First-principles data

NiSbAs(100) in Pmn21, 9.3 Å slab by SCAN+rVV10 => work function 4.85 eV
Pd3Ni in I4/mmm, (100) surface, 5.7 Å film by MS1 => density of states within about 0.2 eV of the Fermi level 0.980 states/eV per atom, spin polarisation near the Fermi level -33.69 %, largest spin moment on one atom 1.369 μB
tin monoselenide in P21/m, 2D sheet, 4 ML by HISS (remark: doubtful: the cells may differ in a second way, such as a distortion that only some of them made, so their differences needn't come from the stated change) => theoretical band gap 1.12 eV; vs experiment: SnSe (alpha phase, Pnma): band gap 1.4 eV (few layers, film, 6 layers, 4.2 K, scanning tunneling spectroscopy)
Sc4As3Se in Pm-3m by DFT-r2SCAN => density of states within about 0.4 eV of the Fermi level 0.251 states/eV per atom
Sn2AuSb(11-20) in R-3m, 6.3 Å slab by r²SCAN+SOC => density of states within about 0.2 eV of the Fermi level 0.443 states/eV per atom
Al4NP3 in R3m, Si_P center (site 3 of 3), 1 in every 12 substituted by DFT-HSE06 => theoretical gap between filled and empty levels 0.000 eV
tristrontium silicate in P4/ncc, In_Sr center (6-fold site), 1 in every 12 substituted by DFT (LDA) => net spin moment of the cell 0.990 μB, largest spin moment on one atom 0.368 μB
fluorite-type platinum dialuminide, Co_Al center, 1 in every 16 substituted by DFT-PBEsol => density of states within about 0.4 eV of the Fermi level 0.451 states/eV per atom, spin polarisation near the Fermi level -9.71 %, net spin moment of the cell 0.613 μB, largest spin moment on one atom 0.803 μB
HfTi3CN3 in Pm-3m, Sn_Hf center, 1 in every 4 substituted by DFT-HSE06 => density of states within about 0.4 eV of the Fermi level 0.313 states/eV per atom
Nb2MoZn in P4/mmm, (110) surface, 9.2 Å film by rev-vdW-DF2 => work function 4.98 eV
GaAlPSb in P2/m, neutral P-on-Sb antisite, 32-atom cell by DFT-HSE06 => theoretical gap between filled and empty levels 0.129 eV
Nb3As2P(010) in Imm2, 15.2 Å slab by DFT-HSE06 => density of states within about 0.2 eV of the Fermi level 0.302 states/eV per atom
rhombohedral perovskite LAO, Zn_Al center, 1 in every 14 substituted by PBE0 (remark: doubtful: the run may have ended in a false, metastable or unconverged electronic or spin state) => theoretical widest gap near the Fermi level 5.275 eV, theoretical gap between filled and empty levels 0.000 eV; vs experiment: undoped LaAlO3 (R-3c): band gap 5.6 eV (single crystal, optical measurement)
Al3ZnNi4(110) in P4/mmm, 10.1 Å slab by DFT-PBEsol => work function 4.84 eV
Ru2Al3 in I4/mmm, Ti substituting for Ru, 1 in 10 by DFT-r2SCAN => lattice constant a 3.082 Å, lattice constant c 14.49 Å, mean distance from the doped site to its 14 nearest neighbours 2.828 Å, change in volume per atom 1.872 %
In2Zn2YLa(11-20) in P-3m1, 4.6 Å slab by AM05 (remark: doubtful: it includes the strain energy of another functional's geometry) => surface energy 1.23 J/m2
W4C3Si in P63/mmc by MS-B86bl => density of states within about 0.4 eV of the Fermi level 0.565 states/eV per atom
Pd2Pt3, (110) surface slab, around 8 Å thick, {100} surface in the parent cubic setting, substitutional Ni on the outermost Pd sites by HISS => net magnetic moment 0.69 μB/atom
Ni2Pd5(100) in I4/mmm, 6.7 Å slab by HLE17 => net magnetic moment 0.42 μB/atom
YCaSe2 in P4/mmm, Na_Ca center, 1 in every 8 substituted by DFT-r2SCAN => lattice constant a 4.114 Å, lattice constant c 5.824 Å, mean distance from the doped site to its 6 nearest neighbours 2.915 Å, change in volume per atom -0.031 %
WTaGe in P-62m by r²SCAN-L => density of states within about 0.4 eV of the Fermi level 0.403 states/eV per atom
Sr3Pt4Ge2 in C2/m, La substituting for Sr (12-fold site), 1 in 9 by mBEEF => density of states within about 0.4 eV of the Fermi level 0.409 states/eV per atom
PdTiSi in Pnma, Ge_Si center, 1 in every 8 substituted by DFT-PBEsol => substitution energy 0.43 eV
AlNbZrC in P-6m2 by r²SCAN+rVV10 => density of states within about 0.2 eV of the Fermi level 0.368 states/eV per atom